r2SCAN run on yttrium germanide Y3Ge7 [Cmmm] finished: atomic volume = 20.6 Å3/atom
r2SCAN+D3(BJ)-ATM+SOC run on CdMgRh8Sn2Zn4 [I4/mmm] finished: atomic volume = 14.5 Å3/atom
vdW-DF-C09 run on CdI2-type hafnium disulfide finished: atomic volume = 21.4 Å3/atom
PET-OMat-S (machine-learned potential) run on Fe4Pt3Ni [Pmmm] finished: atomic volume = 13.3 Å3/atom
EAM (force field) run on Ti5Pt4Au intermetallic [P4/mmm] finished: atomic volume = 16.5 Å3/atom
PBEsol run on BaSrZnLaTe4 [P2/m] finished: atomic volume = 33.6 Å3/atom
MACE-MPA-0 (machine-learned potential) run on Bi4Br3Ca4IO8 [Cm], biaxially strained by -1% in the (010) plane finished: atomic volume = 21.0 Å3/atom
HSE06 run on hafnium silver germanide HfAgGe2 [P4/nmm] finished: atomic volume = 17.8 Å3/atom
MACE-MPA-0 (machine-learned potential) run on calcium iron iridium germanide CaFeIrGe2 [I-4m2], biaxially strained by -0.75% in the (100) plane finished: atomic volume = 17.4 Å3/atom
PET-OMat-S (machine-learned potential) run on TiTaMoIr [F-43m] finished: atomic volume = 15.9 Å3/atom
PBEsol run on CrPd9Au2 intermetallic [I4/mmm], I4/mmm ordering, 67% unlike pairs finished: atomic volume = 14.9 Å3/atom
PBEsol run on Pb4SSeTe2 [Pmm2] finished: atomic volume = 30.2 Å3/atom
r2SCAN run on Ag2Al intermetallic [Cmmm], uniaxial strain ∥ [010]: +0.5% finished: atomic volume = 16.5 Å3/atom
PET-OMAD-S (machine-learned potential) run on indium gallium aluminum phosphide In3Ga4AlP8 [Pm] finished: atomic volume = 22.1 Å3/atom
SevenNet-0+D3(BJ) (machine-learned potential) run on carbon dioxide (CO2) [P4_2/mnm], at a pressure of 3 GPa finished: atomic volume = 11.6 Å3/atom [measured: CO2 (Pa-3) at ambient pressure: volume 14.82 Å³/atom (150 K, diffraction)]
PBEsol run on TaMnIr2 intermetallic [Pmmm], at a pressure of 8 GPa (remark: not the ground state) finished: atomic volume = 13.8 Å3/atom